## ordered AlAs0.5Sb0.5 (P-4m2), +1% biaxial strain in the (001) plane
DFT-PBE results
strain perpendicular to the (001) plane: -0.949 %

## SnSi4C5 (P3m1), +1.5% biaxial strain in the (0001) plane
vdW-DF-C09 results
me*: 0.33 m_e

## Al1 Ga1 In2 O6 (R3), on the lattice of ScIn2GaO6
DFT-PBE results
remark: without LO-TO splitting
ω_max(Γ): 563 cm⁻¹

## Mo2S3Te (Imm2)
DFT (LDA) results
ΔHf: -0.92 eV per atom

## B4 Ni3 O12 Y1 (R32)
PBE+U results
max. atomic spin moment ms: 1.640 μ_B

## Cu2 Ga1 In1 Te4 (I-4), +3% uniaxial strain along [001], other dimensions held
mBJ results
theoretical band gap: 0.79 eV
observed: Cu2 Ga1 In1 Te4 (alloy, I-42d): band gap 1.27 eV (film, optical absorption)

## ordered InP0.5As0.5 (P-4m2)
DFT-HSE06 results
theoretical Eg (direct): 0.426 eV

## Co1 Cu1 Ni1 (C2), -1.5% biaxial strain in the (010) plane
DFT-PBEsol results
density of states within about 0.2 eV of the Fermi energy: 1.176 states/eV per atom
degree of spin polarisation around EF: -72.58 %
max. atomic spin moment ms: 1.610 μ_B
mean in-plane normal stress in the tension-positive convention: -6.013 GPa

## Hf1 Nb1 O6 Sr2 (P4/mmm)
PET-OMat-S (machine-learned potential) results
average volume per atom: 14.0 A^3/atom

## ordered MnSe0.5Te0.5 (P-6m2)
DFT (LDA) results
remark: doubtful
density of states within about 0.2 eV of the Fermi energy: 0.323 states/eV per atom

## C1 Ge3 (P3m1), -1.2% biaxial strain in the (10-10) plane
GFN1-xTB (tight binding) results
average volume per atom: 18.2 A^3/atom

## B1 InN, at 12 GPa
GFN1-xTB (tight binding) results
average volume per atom: 13.2 A^3/atom
observed: InN (P63mc) at ambient pressure: volume 15.39 Å³/atom (diffraction)